At the WC level, Ga₃CuLa (I4mm, tetragonal) shows an atomic volume of 18.8 Å³ per atom. Measurements on it find a volume of 19.17 Å³/atom (293 K, diffraction).

At the r²SCAN level, Pt₄BaO₈ (R-3m, rhombohedral) shows an atomic volume of 16.2 Å³ per atom.

At the MACE-MPA-0 (machine-learned potential) level, Au₃YbB₂ (P6/mmm, hexagonal) (remark: doubtful: it relaxed to a cell whose proportions differ from the given one's by over 8%) shows an atomic volume of 16.1 Å³ per atom.

At the PET-OMat-S+D3(BJ) (machine-learned potential) level, Zn₂Cd₅STe₆ (Cm, monoclinic) shows an atomic volume of 31.2 Å³ per atom.

According to PBEsol, Sn₃Pb₃S₄Se₂ (P3m1, trigonal) (ε_[11-20] = -1%, uniaxial) has an atomic volume of 25.4 Å³ per atom.

According to MACE-MPA-0 (machine-learned potential), In4Al3P4Bi3 (R3m) has an atomic volume of 28.9 Å³ per atom.

According to HSE06, TaGeW₂Si₂ (Amm2, orthorhombic) (under 15 GPa pressure) has an atomic volume of 14.1 Å³ per atom.

According to BLYP, Ca8InN4 (R-3m) has an atomic volume of 26.6 Å³ per atom.

At the r²SCAN level, InAg₂AsSe₄ (I-4, tetragonal) shows an atomic volume of 28.1 Å³ per atom.

At the PBEsol level, ZnFe₂CrN (P4/mmm, tetragonal) shows an atomic volume of 10.3 Å³ per atom.

At the PBEsol level, Ag3PS4 (Pmn21) (-1.2% uniaxial strain along [010]) shows an atomic volume of 20.6 Å³ per atom. Experimentally, unstrained Ag3PS4 (Pmn21) has a volume of 21.32 Å³/atom (diffraction).

According to SevenNet-l3i5 (machine-learned potential), Ni2In-type SrH₂ has an atomic volume of 14.0 Å³ per atom. In the lab, SrH2 (Pnma) shows a volume of 14.93 Å³/atom (293 K, diffraction).

According to BEEF-vdW, TiMo₂WSe₈ (P3m1, trigonal) (ε_[11-20] = +1.2%, uniaxial) has an atomic volume of 22.9 Å³ per atom.

At the vdW-DF3-opt2 level, CaAsF (Cmcm, orthorhombic) shows an atomic volume of 18.1 Å³ per atom.

According to PBEsol, BiNa₂Cs (Fm-3m, cubic) has an atomic volume of 33.5 Å³ per atom.

At the HSE06 level, RhTi₂ (I4/mmm, tetragonal) (ε_[001] = +3%, uniaxial) shows an atomic volume of 15.3 Å³ per atom.

At the MACE-MPA-0 (machine-learned potential) level, Cs (Im-3m, cubic) shows an atomic volume of 138.7 Å³ per atom. As measured, it has a volume of 110.45 Å³/atom (5 K, diffraction).

At the r²SCAN level, Ni9ZnSn2 (P4/mmm) shows an atomic volume of 12.1 Å³ per atom.

According to OFR2, VGe₂ (I4/mmm, tetragonal) has an atomic volume of 14.3 Å³ per atom.

At the r²SCAN level, Pb₅Si₄C₃ (Pm, monoclinic) shows an atomic volume of 23.1 Å³ per atom.

At the PBEsol level, WPt5 (P4/mmm) shows an atomic volume of 15.1 Å³ per atom.

According to optB88-vdW, PdMn₅ (P-62m, hexagonal) has an atomic volume of 11.4 Å³ per atom.

At the r2SCAN+rVV10 level, HfPd2Se6 (C2/m) (+1% biaxial strain in the (010) plane) shows an atomic volume of 23.6 Å³ per atom.

At the MS1 level, Mg3BN3 (P4/mmm) (+0.5% uniaxial strain along [001]) shows an atomic volume of 10.7 Å³ per atom. Experiment gives unstrained Mg3BN3 (P63/mmc) a volume of 12.46 Å³/atom (diffraction).

According to PBEsol, InSc3N4 (R3m) (+3.6% biaxial strain in the (0001) plane) has an atomic volume of 15.1 Å³ per atom.

According to rVV10, NbSn₂TiS₈ (P3m1, trigonal) has an atomic volume of 21.7 Å³ per atom.

According to MACE-MPA-0 (machine-learned potential), Zr₄AsSe₅ (C2/m, monoclinic) (under biaxial strain of +2.4% in the (001) plane) has an atomic volume of 24.8 Å³ per atom.

At the rVV10 level, PtSnZrSe₃Te₃ (Cm, monoclinic) (under biaxial strain of +0.8% in the (100) plane) shows an atomic volume of 27.7 Å³ per atom.

According to MACE-MPA-0 (machine-learned potential), AlNbHf₂ (Cmcm, orthorhombic) has an atomic volume of 19.1 Å³ per atom.

According to PBEsol, In₂NAs (R3m, rhombohedral) has an atomic volume of 21.3 Å³ per atom.

At the PBEsol level, W₄Nb₂TaNi (C2/m, monoclinic) shows an atomic volume of 15.8 Å³ per atom.

At the PBEsol level, Al₂AgCuS₃Te (Pm, monoclinic) shows an atomic volume of 21.8 Å³ per atom.